First-principles data

Compound	Space group	Case	Theory	Result	lab value
Sn7GeO16	Immm	-	r²SCAN	formation energy -1.84 eV/atom	-
BiSc6Se3	P21/m	(10-2) surface	r²SCAN	surface energy 0.77 J/m2	-
Hf2ZnN	Cmcm	-	r²SCAN	elongation of the equilibrium shape 1.02; flatness of the equilibrium shape 1.128; share of the equilibrium shape on its main form of face 29 %; mean surface energy of the equilibrium shape 1.86 J/m²; formation energy of a 5 nm particle -0.869 eV per atom; sphericity of the equilibrium shape 0.93	-
K2Ti4O9 (potassium tetratitanate)	C2/m	-	the study of doping limits (r2SCAN, against HSE06's band edges)	n-type doping limit below the conduction-band bottom 0.03 eV; p-type doping limit above the valence-band top 2.11 eV	-
TmHg	Pm-3m	-	r²SCAN	volume 24.1 Å³/atom	volume = 23.96 Å³/atom (diffraction)
ScRh2Sn2(113) surface	Pmmn	-	r²SCAN	surface energy 1.23 J/m2	-
Ga3SiCN3	Pm	-	HSE06+D3	computed least direct gap 4.03 eV; computed band gap with spin-orbit coupling 4.03 eV; density 5.61 g/cm³; energy above competing phases 40 meV/atom	-
LaRh3B2	P6/mmm	-	r²SCAN	net magnetic moment 0.00 μB/atom	-
Y2Zr2N3	R-3m	-	r²SCAN	surface energy of the lowest termination of the easiest face 1.19 J/m²	-
Sr8Cu15AuO16	C2/m	NM calculation	HSE06	volume 15.0 Å³/atom	-
Cd4TeSeS2	I-42m	-	r2SCAN+rVV10	volume 28.1 Å³/atom	-
CdTiO3 (cadmium titanate)	Pna21	-	r²SCAN	formation energy -2.53 eV/atom	CdTiO3 (phase not stated): formation enthalpy = -1231.8 kJ/mol (298 K)